First-principles data

crystal  symmetry  case  experiment  theory  remark  result
C7H6N4Te  P-1, triclinic  -  -  rVV10  doubtful: the cell isn't fully relaxed  electron band mass 3.17 mₑ
Cu5Co  Cmmm, orthorhombic  at 5 GPa  -  PBEsol+SOC  -  calculated energy band gap 0.00 eV
Ni7Pt  P-6m2, hexagonal  -  -  r²SCAN  -  ΔH_f 0.01 eV per atom
HfWSi2C4  P3m1  P3m1 order with 10% unlike pairs  -  MS-PBEl  -  atomic volume 12.4 Å³/atom
Cs3H2F  P-3m1, trigonal  -  -  GGA-PBEsol  without LO-TO splitting  highest Γ-point phonon frequency 724 cm^-1
SnMnNaO4  Cmcm, orthorhombic  -  -  r²SCAN  -  magnetic moment per atom 0.57 μ_B/atom
HfCdO3  R-3, rhombohedral  -  -  QSGW  -  calculated energy band gap 5.48 eV
CoRu4Hf5  P4/mmm, tetragonal  -  -  BLYP  doubtful: it includes the strain energy of another functional's geometry  ΔH_f -0.69 eV per atom
NbSrNO2  Ima2, orthorhombic  at 10 GPa  NbSrNO2 (alloy, I4/mcm) at ambient pressure: band gap 1.9 eV (optical absorption edge)  optB88-vdW  -  calculated energy band gap 1.23 eV
Nb8Re  I4/mmm  -  -  GAM  -  calculated energy band gap 0.00 eV
InGaPAs  Ima2, orthorhombic  -  -  optB88-vdW  -  atomic volume 25.6 Å³/atom
TiW3Zr2C6  P4mm, tetragonal  -  -  PBEsol+DMFT  -  largest persistent d-electron local moment in the paramagnet 0.019 μ_B; maximum short-time (τ = 0) d-shell moment 1.512 μ_B; quasiparticle mass enhancement factor m*/m_b 1.014
Co4N  Pm-3m, cubic  +2.25% biaxial strain in the (001) plane, other dimensions held  -  AM05  -  magnetic moment per atom 1.26 μ_B/atom
Sn2CdZnO6  R3, rhombohedral  -  -  LDA  doubtful: it includes the strain energy of another functional's geometry  ΔH_f -1.64 eV per atom
GaPtTiLi  F-43m, cubic  -  -  MACE-MPA-0 (machine-learned potential)  -  ΔH_f -0.78 eV per atom
chalcopyrite GaCuS2  -  -3% uniaxial strain along [110]  unstrained GaCuS2 (chalcopyrite, I-42d): hole mass 0.69 m_e  GGA-PBEsol  -  hole conductivity effective mass (directional harmonic mean) 0.332 mₑ; strain-induced change in total energy 5.510 meV per atom; applied uniaxial stress (σ > 0 for tension) -3.088 GPa
Cd2Mg5Ba  Immm, orthorhombic  -  -  vdW-DF-C09  -  electronic density of states near the Fermi level (within about 0.2 eV) 0.531 states/eV per atom
MoP  P-6m2  +2% biaxial strain in the (11-20) plane  -  HSE06  -  electronic density of states near the Fermi level (within about 0.2 eV) 0.294 states/eV per atom; Fermi velocity averaged over the Fermi surface 7.764 10⁵ m/s; strain-induced change in total energy 18.31 meV per atom; direction-averaged in-plane stress σ_ip (positive for tension) 10.27 GPa
Cu2ThP2  P-3m1, trigonal  -  -  MACE-MPA-0 (machine-learned potential)  -  ΔH_f -0.77 eV per atom
perovskite-type Mn4C  -  -  -  GGA-PBEsol  doubtful  single-crystal elastic constant C44 130.1 GPa; maximum atom-resolved spin moment 3.113 μ_B; MAE per atom (> 0 for easy axis) 0.000 meV per atom; magnetocrystalline anisotropy constant K (K > 0 for an easy axis) 0.000 MJ/m³; local orbital moment on the most magnetic species 0.019 μ_B; Poisson's ratio (Hill) 0.208
MnPd2Al  P4/mmm  -  MnPd2Al (cubic, Pm-3m): ordered moment 4.4 μB (for Mn, 4.2 K)  EV93  not the ground state  electronic density of states near the Fermi level (within about 0.2 eV) 0.466 states/eV per atom; Fermi velocity averaged over the Fermi surface 3.888 10⁵ m/s; spin polarization near the Fermi level -48.58 %; maximum atom-resolved spin moment 3.826 μ_B
In2Cu2NiAuTi2  P-4m2, tetragonal  -  -  BLYP  doubtful: it includes the strain energy of another functional's geometry  ΔH_f -0.13 eV per atom
AlGa2ZnBa  I-4m2, tetragonal  -  -  PET-MAD-S 1.6 (machine-learned potential)  -  compression modulus 51 GPa
CaCN2  I-42d, tetragonal  -  -  GGA-PBEsol  -  lowest q = 0 optical phonon frequency ν_opt (minus sign if imaginary) 41.49 cm^-1; one-third of the trace of the high-frequency dielectric tensor 2.836; static refractive index n(0) averaged over directions 1.684; n_e − n_o 0.344
SnNaCl3  Cm, monoclinic  -  -  GW (G₀W₀@r²SCAN)  -  calculated energy band gap 4.98 eV
Fe2NiPd  P4/nmm  -  -  GGA-PBEsol  -  lowest q = 0 optical phonon frequency ν_opt (minus sign if imaginary) 58.35 cm^-1
Mg2CdZnTe4  Cm  -  -  PET-MAD-S 1.6 (machine-learned potential)  -  arithmetic mean of the Voigt and Reuss shear moduli 15.23 GPa; Young's modulus E in the Hill approximation 40.35 GPa; Poisson's ratio (Hill) 0.325; longitudinal sound speed in the polycrystalline material 3.541 km/s; transverse sound velocity v_t of the polycrystalline aggregate 1.803 km/s; elastic-constant Debye temperature T_D 188.2 K
NbIr  P4/mmm  -1.6% biaxial strain in the (100) plane  unstrained NbIr (L1_0, P4/mmm): density 15.2 g/cm³; unstrained NbIr (P4/mmm): a = 2.85, c = 3.861 Å (diffraction)  r²SCAN  -  lattice constant c 3.813 angstrom; D_calc 15.21 g/cm^3; average distance from each atom to its closest neighbor 2.778 angstrom; shortest bond length from Nb to its first coordination sphere 2.778 angstrom; first-shell Nb bond distance (max.) 2.900 angstrom; strain perpendicular to the (100) plane 1.386 %
CuMgO2  I4mm, tetragonal  -  -  rev-vdW-DF2  -  D_calc 3.709 g/cm^3; average distance from each atom to its closest neighbor 1.959 angstrom; lattice constant a 3.909 angstrom; lattice constant c 7.022 angstrom; average Cu-site bond length (4 nearest neighbors) 1.958 angstrom
Cu4RhMo  F-43m, cubic  -  -  r²SCAN-L  -  electronic density of states near the Fermi level (within about 0.2 eV) 0.864 states/eV per atom
LiLuNiSi  F-43m  -  -  r²SCAN  -  ΔH_f -0.58 eV per atom
Ag2NiPd9  P4/mmm, tetragonal  -1% biaxial strain in the (001) plane  -  EAM (force field)  -  atomic volume 14.7 Å³/atom